cubic cobalt (Co) (Fd3̄m, cubic) was studied in DFT (PBEsol), where its electronic density of states near the Fermi level (within about 0.2 eV) equals 1.211 states/eV per atom, its near-EF spin polarization equals -70.79 % and its largest local magnetic moment (spin contribution) equals 1.763 Bohr magnetons. Experiment gives Co (P63/mmc) an ordered moment of 1.71 μB (powder, for Co).
The (10-10) surface of ZrNbC2 (R-3m) (4.6 Å film) was studied in DFT (PBEsol), where its electronic density of states near the Fermi level (within about 0.2 eV) equals 0.667 states/eV per atom.
K2NiF4-type CrO₄Sr₂ was studied in DFT (PBE), where its electronic density of states near the Fermi level (within about 0.2 eV) equals 0.367 states/eV per atom, its near-EF spin polarization equals 96.13 % and its largest local magnetic moment (spin contribution) equals 1.738 Bohr magnetons.
Within optB86b-vdW, orthorhombic AuPtSn₈ (C222, orthorhombic) is found to have an electronic density of states near the Fermi level (within about 0.2 eV) of 0.391 states/eV per atom.
Within BLYP, the (112̄0) surface of rhombohedral BiGeTe₂ (R3̄m, rhombohedral) (4.1 Å thick film) (remark: doubtful) is found to have an electronic density of states near the Fermi level (within about 0.2 eV) of 0.444 states/eV per atom.
The (010) surface of IrMoO5 (Amm2) (5.9 Å film) was studied in DFT (PBE), where its electronic density of states near the Fermi level (within about 0.2 eV) equals 0.410 states/eV per atom.
A sheet of TaMoSe4 (Cm) (2 layers) was studied in DFT (PBE), where its electronic density of states near the Fermi level (within about 0.2 eV) equals 0.581 states/eV per atom.
Within r²SCAN+rVV10, the (110) surface of tetragonal BiPPd₂Sr (I4mm, tetragonal) (8.9 Å thick film) (remark: doubtful: the cells may differ in a second way, such as a distortion that only some of them made, so their differences needn't come from the stated change) is found to have an electronic density of states near the Fermi level (within about 0.2 eV) of 0.346 states/eV per atom.